First-principles data

Calculations on monoclinic silver mercury tin selenide Ag2HgSnSe4 [#7] with HSE yield a calculated Eg (direct) of 0.64 eV.
Calculations on tetragonal lithium thallium oxide LiTlO2 [#141] with HSE yield a calculated electronic band gap of 1.21 eV.
With HSE, we obtain for trigonal Na3AlB2O6 [#164] a calculated electronic band gap of 4.62 eV.
With r²SCAN, we obtain for K2CrO2 [Immm] an average volume per atom of 16.5 Å³/atom.
With r2SCAN+D4, we obtain for orthorhombic zirconium telluride ZrTe5 [#63] an average volume per atom of 34.4 Å³/atom.
With HSEsol, we obtain for monoclinic cesium tantalum bromide CsTaBr6 [#15] a calculated Eg (direct) of 3.03 eV, a calculated E_gap with SO coupling of 2.79 eV, a ρ_calc of 4.91 g cm⁻³ and a formation energy ΔEcp relative to the most competing phases of -63 meV atom⁻¹.
With GGA-PBE, we obtain for D03 Mg3Y an average volume per atom of 24.6 Å³/atom.
Calculations on tetragonal strontium chromium osmium oxide Sr2CrOsO6 [#124] with r2SCANh yield a magnetic moment of 0.00 μ_B/atom. When Sr2CrOsO6 (R-3) is measured, the saturation moment per atom is 0.022 μB (polycrystal, 4.5 K, vibrating-sample magnetometry up to 35 T).
Calculations on Mg4Hg2CdF12 [P-31m] with r²SCAN yield an average volume per atom of 15.1 Å³/atom.
With r²SCAN, we obtain for cubic magnesium nickel copper antimonide MgNiCuSb [#216] a ρ_calc of 7.30 g cm⁻³, an E_coh of 3.26 eV/atom and a N(EF) of 0.197 per eV per atom.
Calculations on tetragonal cobalt osmium oxide CoOsO4 [#82] with GGA-PBE yield a magnetic moment of 0.17 μ_B/atom.
Calculations on BaZnGe [P63/mmc] with r²SCAN yield a ρ_calc of 5.52 g cm⁻³, a formation energy ΔEcp relative to the most competing phases of -63 meV atom⁻¹, an E_coh of 3.06 eV/atom and a N(EF) of 0.17 per eV per atom.
With r2SCAN+D4, we obtain for orthorhombic niobium iodide NbI3 [#59] an enthalpy of formation of -0.62 eV/atom.
With r²SCAN, we obtain for tetragonal silver lead copper oxide Ag4PbCu2O8 [#139] a ρ_calc of 6.48 g cm⁻³, an E_coh of 3.45 eV/atom and a N(EF) of 0.296 per eV per atom.
Calculations on BaMnCoAs2 [P4/mmm] with r²SCAN yield an enthalpy of formation of -0.80 eV/atom.
With HSE, we obtain for trigonal ThSr2As2Te [#164] a calculated electronic band gap of 1.12 eV.
With r²SCAN, we obtain for orthorhombic CuGe2N3 [#44] a ρ_calc of 6.24 g cm⁻³, an E_coh of 4.35 eV/atom and a N(EF) of 0.012 per eV per atom.
With r²SCAN, we obtain for tetragonal sodium silver carbide NaAgC2 [#123] a ρ_calc of 3.50 g cm⁻³, a formation energy ΔEcp relative to the most competing phases of 395 meV atom⁻¹ and an E_coh of 4.43 eV/atom.
Calculations on vacancy-ordered double perovskite Cs2PdBr6 [Fm-3m] with optB86b-vdW yield a magnetic moment of 0.00 μ_B/atom.
With r²SCAN, we obtain for cubic Sc-Rh-In compound ScRh2In [#225] a compression modulus of 166 GPa.
With HSE, we obtain for trigonal La-Pt-Pb-Bi compound La2Pt3Pb2Bi2 [#156] a calculated electronic band gap of 0.00 eV.
Calculations on KPbFe2O3F3 [Pc] with r2SCAN+U yield a magnetic moment of 0.00 μ_B/atom.
Calculations on CaNi3P6 [P2/m] with r²SCAN yield an enthalpy of formation of -0.52 eV/atom.
With r2SCAN+U, we obtain for rhombohedral nickel zirconium fluoride NiZrF6 [#148] an average volume per atom of 14.3 Å³/atom.